First-principles data

According to DFT-r2SCAN, orthorhombic CuInS2 (copper indium disulfide) (Pna2_1) has a volume per atom of 21.2 Å3/atom. As measured, CuInS2 (I-42d) has a volume of 21.20 Å³/atom (diffraction).
At the DFT-PBEsol level, monoclinic O12Ta2Y5 (C2/m) shows a volume per atom of 13.2 Å3/atom.
At the PET-MAD-S 1.6 (machine-learned potential) level, tetragonal H4N4Ti3Zr (I4mm) shows a volume per atom of 10.2 Å3/atom.
According to r²SCAN+SOC, hexagonal CLa3Sb (P6_3/mmc) has a volume per atom of 27.3 Å3/atom.
At the DFT-PBEsol level, hexagonal InPd6Sb (P-6m2) shows a volume per atom of 15.7 Å3/atom.
According to DFT (LDA), Ca3InO (Pm-3m) has a volume per atom of 21.5 Å3/atom.
According to PET-OMat-S (machine-learned potential), orthorhombic Au2InSb (Pmma) has a volume per atom of 24.0 Å3/atom.
According to DFT-r2SCAN, rhombohedral ordered Rb2S0.5Se0.5 (R-3m) has a volume per atom of 41.2 Å3/atom.